I3 Pb1 Tl1 (#63) | r2SCAN+rVV10 | density: 6.48 g/cm³ | energy above competing phases: -1 meV/atom | cohesive energy: 2.70 eV/atom [experiment: density 6.6 g/cm³ (measured density)]
KCr2SbO6 (P6322) | r2SCAN | density: 4.17 g/cm³ | energy above competing phases: 471 meV/atom | cohesive energy: 4.38 eV/atom
C7 I2 Y1 (#12) | r2SCAN+rVV10 | volume: 17.2 Å³ per atom
Be2 Mn1 O3 (#36) | HSE06 | calculated least direct gap: 5.29 eV
vacancy-ordered double perovskite Cs2TiI6 | r2SCAN+rVV10 | volume: 41.3 Å³ per atom
Pb5 Pd1 Tl2 (#87) | r2SCAN | volume: 28.9 Å³ per atom
ZnBe2N2 (P2/m) | r2SCAN | net moment: 0.00 μB per atom
antiperovskite Fe3RhN | r2SCAN | calculated band gap: 0.00 eV
Dy1 Mg5 (#11) | PBE | energy of formation: -0.04 eV per atom
Co8 Ga3 Mn3 Sc10 (#166) | r2SCAN | calculated band gap: 0.00 eV
Lu1 Nb1 O6 Ra2 (#225) | G₀W₀@r2SCAN, before the exciton | calculated band gap by G0W0, before the exciton: 4.83 eV
Mo1 O5 Tl4 (#82) | r2SCAN | calculated band gap: 2.48 eV
Na12Zn4As3 (R3m) | PBE | energy of formation: -0.25 eV per atom
Li8Pd9Pb3 (C2/m) | PBE | density: 7.59 g/cm³ | energy above competing phases: 64 meV/atom | cohesive energy: 3.11 eV/atom | states at Fermi level: 0.44 per eV per atom
CrVO4-type FeVO4 | r2SCAN | calculated least direct gap: 1.71 eV [experiment: FeVO4 (phase I, P-1): band gap 2.1 eV]
Cl6 Cs2 Ga1 Rb1 (#2), NM calculation | r2SCAN+U | volume: 32.5 Å³ per atom
Ag1 Cs1 O3 Ti1 (#15) | HSE06 | volume: 19.6 Å³ per atom
NaH2F3 (P-1) | r2SCAN+rVV10 | volume: 9.9 Å³ per atom
Al1 H1 O2 (#8) | PBE0 | net moment: 0.00 μB per atom
BaHPO4·H2O (P1) | r2SCAN+rVV10 | volume: 11.2 Å³ per atom
Cs1 F5 Tl4 (#82) | HSE06 | energy of formation: -1.92 eV per atom
Co3 Fe2 H5 O10 (#1) | r2SCAN+rVV10 | energy of formation: -1.31 eV per atom
SiO2 (I-4m2) | r2SCAN | bulk modulus: 70 GPa | shear modulus: 35 GPa | Young's modulus: 89 GPa [experiment: SiO2 (P3121): shear modulus 44.3 GPa (295 K, Voigt-Reuss-Hill average of measured elastic constants); SiO2 (amorphous): Young's modulus 70 GPa (bulk); SiO2 (rutile type, P42/mnm): bulk modulus 306 GPa (single crystal, Brillouin scattering)]
B2 C3 Th7 (#6) | r2SCAN | energy of formation: -0.35 eV per atom
Cs2 Ge1 Mg1 S4 (#5) | PBE | volume: 33.9 Å³ per atom
Cs2 F6 Mo1 Na1 (#225) | PBE+U, of the electrons alone | refractive index: 1.536 | birefringence: 0.000
As1 Li3 Mn2 Sn1 (#99) | r2SCAN | density: 4.34 g/cm³ | cohesive energy: 2.95 eV/atom
F5 K1 Ti1 (#63) | PBE | density: 2.50 g/cm³ | cohesive energy: 5.02 eV/atom
Ag1 Cu1 F6 K2 (#225), double counting: fixed, kelvin: 600 | PBEsol+DMFT at 600 K with a fixed double counting, paramagnetic | paramagnet's largest lasting local moment along one axis by DMFT: 0.9 μB | largest instantaneous local moment along one axis by DMFT: 0.98 μB
B4 Ru1 Sc1 (#65) | PBE | density: 5.53 g/cm³ | energy above competing phases: -58 meV/atom | cohesive energy: 6.60 eV/atom | states at Fermi level: 0.22 per eV per atom
H3 Rh1 (#71), NM calculation | r2SCAN | volume: 6.8 Å³ per atom
Co1 Cs2 O4 Si1 (#82) | r2SCAN | energy of formation: -2.14 eV per atom